Calculated properties

We ran DFT (LDA) on Al3O6Ti (space group R3) (+0.75% biaxial strain parallel to (0001)) and found that its net magnetic moment is 0.10 μB/atom.
When NiWZr (space group Imma) (antiferromagnetic order between adjacent (110) planes) is calculated with DFT-r2SCAN, the net magnetic moment is 0.00 μB/atom.
When rhabdophane-type cerium orthophosphate is calculated with TPSS, the net magnetic moment is 0.17 μB/atom.
We ran DFT-PBE on KCr3O8 (space group C2/m) (+1% uniaxial strain along [001]) and found that its net magnetic moment is 0.25 μB/atom.
We ran WC on Fe5Pd4Pt (space group P4/mmm) and found that its net magnetic moment is 1.64 μB/atom.
When Fe7Co (space group Cmmm) is calculated with DFT-PBEsol, the net magnetic moment is 2.23 μB/atom.
When FeMnO6Sr2 (space group P4/mmm) (+1.6% biaxial strain parallel to (100), zero out-of-plane strain) is calculated with PW91, the net magnetic moment is 0.71 μB/atom.
When CNTiW (space group P3m1) is calculated with DFT-PBEsol, the net magnetic moment is 0.15 μB/atom.
When Li5Mn5Ni2O12 (space group C2) is calculated with PBE+U, the net magnetic moment is 1.00 μB/atom.
When FeMnNi (space group I4mm) (+1.5% strain applied along the [001] axis) is calculated with DFT-PBEsol (remark: not the ground state), the net magnetic moment is 1.26 μB/atom.
When antiperovskite Mn3PdN (space group Pm-3m) is calculated with DFT-PBEsol (remark: not the ground state), the net magnetic moment is 1.75 μB/atom.
We ran optB88-vdW on BCo4Y (space group P6/mmm) and found that its net magnetic moment is 0.55 μB/atom. In experiments on it, the saturation moment per atom is 0.47 μB (4.2 K, magnetization isotherms up to 9 T).
When Co3Pb2S2 (space group R-3m) is calculated with optB88-vdW, the net magnetic moment is 0.14 μB/atom.
When AgCrSeTe (space group R3m) (at 8 GPa) is calculated with DFT-PBEsol, the net magnetic moment is 0.75 μB/atom.
When B1 iron monoxide (applied [110]–[001] shear of +1.12%) is calculated with DFT-PBE, the net magnetic moment is 2.00 μB/atom.
When S5TaV (space group Pm) (at 3 GPa) is calculated with DFT-PBE, the net magnetic moment is 0.00 μB/atom.